1. FeCo3Cd4 (space group P4/mmm, tetragonal): GGA-PBEsol mean atomic volume 14.8 Å³ per atom
2. Sr3Sb2P (space group P-62m): r²SCAN mean atomic volume 34.5 Å³ per atom
3. Ag4CuCl5 (space group R3m), +1.6% biaxial strain in the (0001) plane: r²SCAN mean atomic volume 24.8 Å³ per atom
4. Hf2PtS2Se4 (space group Cm), -2% uniaxial strain along [001]: r2SCAN+D3(BJ) mean atomic volume 23.1 Å³ per atom
5. Ti7Te (space group Fm-3m, cubic): GFN1-xTB (tight binding) mean atomic volume 18.2 Å³ per atom
6. Mg7S5Se2 (space group R-3m, rhombohedral), (0001) in-plane biaxial strain of -1.6%: HSE mean atomic volume 17.8 Å³ per atom
7. PtAl4Ga (space group P4/mmm): PET-OMat-S (machine-learned potential) mean atomic volume 18.0 Å³ per atom
8. C5H5FIN (space group P2_1/m, monoclinic), external pressure of 1.5 GPa: rVV10 mean atomic volume 11.9 Å³ per atom
9. ZnSnO3 (space group R32, rhombohedral): PBEsol+D3(BJ) mean atomic volume 11.4 Å³ per atom
10. NaIn2I3 (space group Immm, orthorhombic): GGA-PBEsol mean atomic volume 37.5 Å³ per atom
11. SrPtBr6 (space group R-3m, rhombohedral): rVV10 mean atomic volume 32.8 Å³ per atom
12. AuTaS3 (space group Cmcm, orthorhombic), external pressure of 4 GPa: SevenNet-l3i5 (machine-learned potential) mean atomic volume 18.3 Å³ per atom
13. Hf4Fe4Cu2Rh2AlIn3 (space group Fmm2): CHGNet 0.3.0 (machine-learned potential) mean atomic volume 15.8 Å³ per atom
14. SrGaTaO5 (space group C2/c, monoclinic): GGA-PBEsol mean atomic volume 13.6 Å³ per atom
15. PtS2Cl6 (space group P-1, triclinic): r2SCAN+D3(BJ) mean atomic volume 24.8 Å³ per atom
16. PtAg3Cu4 (space group Pmm2, orthorhombic), (010) in-plane biaxial strain of +0.75%: SevenNet-0 (machine-learned potential) mean atomic volume 14.7 Å³ per atom
17. Pd4Cd3Al (space group I4/mmm): GGA-PBEsol mean atomic volume 15.9 Å³ per atom
18. ordered HgSe0.8Te0.2 (space group P3m1, trigonal): Stillinger-Weber (force field) mean atomic volume 29.2 Å³ per atom
19. TiNb2Pb (space group P4_2/mmc, tetragonal): r²SCAN mean atomic volume 19.0 Å³ per atom
20. ordered HgS0.5Se0.5 (space group Pmmn, orthorhombic): MACE-MPA-0 (machine-learned potential) mean atomic volume 23.3 Å³ per atom
21. Ca6IrO (space group P-31m): HSE mean atomic volume 32.4 Å³ per atom
22. C2Cl4N3P (space group Cmcm, orthorhombic): LDA mean atomic volume 17.7 Å³ per atom
23. ReF6 (space group R-3): rVV10 mean atomic volume 13.9 Å³ per atom
24. HfMoN2 (space group P-6m2), at 12 GPa: r²SCAN mean atomic volume 10.6 Å³ per atom
25. Fe2S3 (space group P-31c, trigonal): PET-OMat-S (machine-learned potential) mean atomic volume 14.4 Å³ per atom
26. Ag8Pb (space group I4/mmm, tetragonal): r²SCAN mean atomic volume 18.5 Å³ per atom
27. Zr3Sn (space group P63/mmc): MACE-MPA-0 (machine-learned potential) mean atomic volume 22.3 Å³ per atom; vs measured: Zr3Sn (Pm-3n): volume 22.31 Å³/atom (diffraction)
28. ZrMo2O8 (space group P-3m1), at 6 GPa: SCAN+rVV10 mean atomic volume 12.4 Å³ per atom; vs measured: ZrMo2O8 (C2/c) at ambient pressure: volume 13.00 Å³/atom (diffraction)
29. Ta2O5 (space group C2/m, monoclinic), +1.2% [100] uniaxial strain: r²SCAN mean atomic volume 17.7 Å³ per atom; vs measured: unstrained Ta2O5 (Pmmm): volume 12.73 Å³/atom (diffraction)
30. In2Ga3AlAs6 (space group P1, triclinic): GGA-PBEsol mean atomic volume 24.5 Å³ per atom
31. ZnHfO3 (space group Pnma): r²SCAN mean atomic volume 11.2 Å³ per atom
32. K2NiF4-type Sr2TiO4, (001) in-plane biaxial strain of +0.5%: vdW-DF-cx mean atomic volume 13.6 Å³ per atom; vs measured: unstrained Sr2TiO4 (I4/mmm): volume 13.58 Å³/atom (diffraction)